Calculated properties

DyCoSi in Pnma, (101) surface | DFT-r2SCAN | electron work function: 2.89 eV
tetragonal Ca2Hf2ZrC3O2 in I4/mmm | DFT-r2SCAN | shear modulus of elasticity: 133 GPa | Young's modulus (Y): 319 GPa
(101) tetragonal Li4Zn2GaNbS8 surface in P-42m | DFT-r2SCAN (remark: perhaps lowered by a distortion) | surface energy γ: 0.44 J/m²
monoclinic Sr3GaSb3 in P21/c | r2SCAN+rVV10 | V/N: 33.6 Å3/atom [expt.: volume 33.64 Å³/atom (diffraction)]